When a (101̄0)-oriented surface of Zr₃IrGa₅ [#189] (film thickness 5.7 Å) is calculated with BEEF-vdW (remark: doubtful: it includes the strain energy of another functional's geometry), the surface energy is 1.54 J/m2.
We ran r2SCAN on neutral tin on the mercury site in Cu₂HgSnSe₃Te [#8] (32 atoms/cell) and found that its mean outward shift of the defect site's first shell of neighbours is 0.124 Å and its largest shift of a host atom is 0.342 Å.
We ran PBEsol on Y₄BS₃ [#65] and found that its density of states within about 0.4 eV of the Fermi level is 0.304 states/eV per atom, its shear modulus (Hill average) is 62.97 GPa, its Young's modulus (Hill average) is 154.7 GPa, its highest zone-centre vibration of the computed cell is 450.4 cm⁻¹, its Poisson's ratio (Hill average) is 0.228 and its longitudinal speed of sound in a polycrystal is 6.117 km/s.
We ran sX-LDA on a (1 0 0)-oriented surface of Ga₅PSb₄ [#44] (film thickness 8.5 Å) and found that its computed smallest direct gap is 1.095 eV.
We ran PBEsol on a (1 1 0)-oriented surface of NbW₂Mo₈ [#12] (film thickness 8.3 Å) and found that its surface energy is 3.52 J/m2.
We ran r2SCAN+D3(BJ) on a freestanding sheet of HfSe₂ and found that its electron affinity is 4.91 eV.
When mercury on the aluminum site (site 2 of 3) in Al₃B₅P₅As₃ [#156] (1/9 substitution) is calculated with r2SCAN-L (remark: doubtful: it includes the strain energy of another functional's geometry), the substitution energy is 2.46 eV.
When a (0 0 1)-oriented surface of NbSn₂ [#139] (film thickness 4.6 Å) is calculated with PBEsol, the computed band gap is 0.00 eV. Measurements on bulk NbSn2 (Fddd) find a band gap of 0 eV (a metal, no gap).
We ran HSE06 on Zn₂SeMoO₇ [#4] and found that its lattice constant a is 5.144 Å, its lattice constant b is 8.505 Å and its lattice constant c is 7.336 Å.
When europium on the barium site in 2H-BaNiO₃ (1/6 substitution) is calculated with r2SCAN, the net spin moment of the cell is 7 μB and the largest spin moment on one atom is 6.549 μB.
We ran HSE06 on neutral aluminum on the lanthanum site in LaAl₃Ge₂ [#194] (48-atom supercell, referenced to the pure elements) (remark: doubtful: it includes the strain energy of another functional's geometry) and found that its defect formation energy is 4.17 eV.
When ScHfIr₂ [#139] is calculated with r2SCAN+D3(BJ), the density of states within about 0.2 eV of the Fermi level is 0.415 states/eV per atom and the mean Fermi velocity is 5.753 10⁵ m/s.
When ScZr₄In [#65] is calculated with optB86b-vdW (remark: doubtful: it includes the strain energy of another functional's geometry), the energy of formation is -0.17 eV/atom.
When InBi₃SSeTe₄ [#8] is calculated with r2SCAN+D3(BJ), the energy of mixing from In4SSeTe4 and Bi4SSeTe4 in the Cm structure is 14.28 meV/atom.
When La substituting for Sr in Sr2CoB2O6 [C2/m] (1 in 6) is calculated with HISS (remark: not the ground state; doubtful), the computed widest gap near the Fermi level is 2.983 eV. Measurements on undoped Sr2CoB2O6 (C2/m) find a band gap of 3.5 eV (powder, UV-vis diffuse reflectance).
When In₂Te [#12] is calculated with PBEsol+D3(BJ) (remark: doubtful: it includes the strain energy of another functional's geometry), the energy of formation is -0.12 eV/atom. In experiments on In2Te (orthorhombic, Pnnm), the formation enthalpy is -79.9 kJ/mol (298 K).